{"formula": "V4ZrC4", "sg": "I4/m", "xc": "r²SCAN", "volume [Å^3/atom]": 10.7}
{"formula": "silver(I) perrhenate (AgReO4)", "sg": "I41cd", "xc": "PBE0", "remark": "doubtful: the cell isn't fully relaxed", "volume [Å^3/atom]": 18.4, "observed": "AgReO4 (I41/a): volume 14.18 Å³/atom (297 K, diffraction)"}